B3LYP gives In2PAs [P-4m2] a calculated smallest valence-to-conduction band gap at the same k-point of 1.182 eV.
As measured, TlCl (Pm-3m) has a smallest direct gap of 3.42 eV. PBE0 predicts that rock-salt TlCl [Fm-3m] has a calculated smallest valence-to-conduction band gap at the same k-point of 3.574 eV.
HSE06 hybrid DFT predicts that AlBNP [P3m1] has a calculated smallest valence-to-conduction band gap at the same k-point of 2.286 eV.
GW (G0W0 from PBEsol) predicts that loellingite iron diarsenide (+1.5% [100] uniaxial strain) has a calculated smallest valence-to-conduction band gap at the same k-point of 0.613 eV.
Experiment gives Na3Sb (hexagonal, Na3As type, P63/mmc) a band gap of 1.1 eV (n-type). PBE0@PBE gives hexagonal trisodium antimonide (biaxially strained by +1% in the (0001) plane) a calculated smallest valence-to-conduction band gap at the same k-point of 1.563 eV.
HSE06@PBE gives GaBPSb [P3m1] (-4.5% uniaxial strain along [0001], other dimensions held) a calculated smallest valence-to-conduction band gap at the same k-point of 1.239 eV.
HSE06@PBE predicts that rutile-type magnesium dihydride has a calculated smallest valence-to-conduction band gap at the same k-point of 5.793 eV.
Experiment gives BeTe (F-43m) a smallest direct gap of 4.2 eV. DFT (PBEsol) gives B3 beryllium telluride a calculated smallest valence-to-conduction band gap at the same k-point of 3.593 eV.
PBEsol+D3(BJ) predicts that Cs2GeCl6 (caesium hexachlorogermanate) [Fm-3m] has a calculated smallest valence-to-conduction band gap at the same k-point of 1.955 eV.
DFT (PBEsol) predicts that omeiite (OsAs2) [Pnnm] has a calculated smallest valence-to-conduction band gap at the same k-point of 0.939 eV.
In the lab, BN (hexagonal (h-BN), P63/mmc) shows a smallest direct gap of 6.4 eV (film, 300 K, photocurrent spectroscopy). HSE03 predicts that c-boron nitride (+2.4% uniaxial deformation along [110], cell otherwise fixed) has a calculated smallest valence-to-conduction band gap at the same k-point of 9.860 eV.
Measurements on MgSe (F-43m) find a band gap of 4.05 eV (zinc blende, 300 K). DFT (PBEsol) gives zinc-blende magnesium selenide [F-43m] a calculated smallest valence-to-conduction band gap at the same k-point of 2.521 eV.
HSE06@PBE gives antifluorite dilithium selenide a calculated smallest valence-to-conduction band gap at the same k-point of 4.415 eV.
As measured, LiF (Fm-3m) has a band gap of 14.2 eV (single crystal, direct). WC gives rock-salt lithium fluoride a calculated smallest valence-to-conduction band gap at the same k-point of 8.776 eV.
As measured, C (diamond, Fd-3m) at ambient pressure has a smallest direct gap of 7.02 eV (single crystal, 295 K, type IIb, optical). HSE06@PBE predicts that cubic diamond (carbon) (P = 12 GPa) has a calculated smallest valence-to-conduction band gap at the same k-point of 7.035 eV.
DFT (PBEsol) gives ZnHgS2 [R3m] a calculated smallest valence-to-conduction band gap at the same k-point of 0.354 eV.
DFT (PBEsol) predicts that ZnCdMgTe3 [P3m1] has a calculated smallest valence-to-conduction band gap at the same k-point of 0.953 eV.
HSE06 hybrid DFT predicts that cubic antiperovskite K3OI (P = 4 GPa) has a calculated smallest valence-to-conduction band gap at the same k-point of 2.744 eV.
When unstrained BeO (P63mc) is measured, the band gap is 10.5 eV (300 K, average over anisotropy). GW (G0W0 from PBE) predicts that BeO (beryllia) [P42/mnm] (+2.25% shear deformation between [100] and [001]) has a calculated smallest valence-to-conduction band gap at the same k-point of 9.978 eV.
PBEsol0 gives CoLiSe2 [R-3m] a calculated smallest valence-to-conduction band gap at the same k-point of 2.389 eV.
PBE0@PBE gives AlBN2 [R3m] (biaxially strained by -1% in the (11-20) plane) a calculated smallest valence-to-conduction band gap at the same k-point of 5.995 eV.
Experimentally, Si (phase not stated) has a smallest direct gap of 3.4 eV (4.2 K, at the Γ point). GW (G0W0 from PBE) predicts that 2H-elemental silicon has a calculated smallest valence-to-conduction band gap at the same k-point of 1.645 eV.
Experimentally, ZnF2 (P42/mnm) at ambient pressure has a band gap of 7.0 eV. DFT-LDA predicts that rutile zinc difluoride [P42/mnm] (P = 3 GPa) has a calculated smallest valence-to-conduction band gap at the same k-point of 3.402 eV.
Experimentally, Al0.5In0.5N (alloy, wurtzite, P63mc) has an optical gap of 2.56 eV (film, sputtered on sapphire, degenerate n-type 10^20-10^21 cm-3, Burstein-Moss shifted). DFT-LDA predicts that AlInN2 [R-3m] has a calculated smallest valence-to-conduction band gap at the same k-point of 2.234 eV.
In experiments on BAs (F-43m) at ambient pressure, the smallest direct gap is 4.12 eV (298 K, ellipsometry). HSE06@PBE predicts that c-boron monoarsenide (P = 5 GPa) has a calculated smallest valence-to-conduction band gap at the same k-point of 4.142 eV.
DFT (PBEsol) predicts that Mg2ZnO3 [I4/mmm] (+1.5% biaxial strain in the (001) plane) has a calculated smallest valence-to-conduction band gap at the same k-point of 3.245 eV.
LDA (VWN) gives Zn2HgS3 [P3m1] a calculated smallest valence-to-conduction band gap at the same k-point of 0.537 eV.
In experiments on AlN (2H, P63mc) at ambient pressure, the band gap is 6.2 eV (direct). r2SCAN meta-GGA predicts that wurtzite AlN [P63mc] (at 6 GPa) has a calculated smallest valence-to-conduction band gap at the same k-point of 5.176 eV.
Experiment gives BP (F-43m) a smallest direct gap of 4.25 eV (film, photo- and electroreflectance). GW (G0W0 from PBE) predicts that zinc-blende BP [F-43m] (-1.5% biaxial strain in the (001) plane) has a calculated smallest valence-to-conduction band gap at the same k-point of 4.250 eV.
revTPSS predicts that GaInBAs3 [Imm2] (remark: doubtful: the gap is so narrow that the bands may be crossed or inverted) has a calculated smallest valence-to-conduction band gap at the same k-point of 0.062 eV.
DFT (PBE) predicts that HfSiC2 [P3m1] (-0.8% [1-100] uniaxial strain) has a calculated smallest valence-to-conduction band gap at the same k-point of 1.253 eV.
rSCAN gives Al2BAs3 [P3m1] (+1.2% shear strain between [1-100] and [0001]) a calculated smallest valence-to-conduction band gap at the same k-point of 0.605 eV.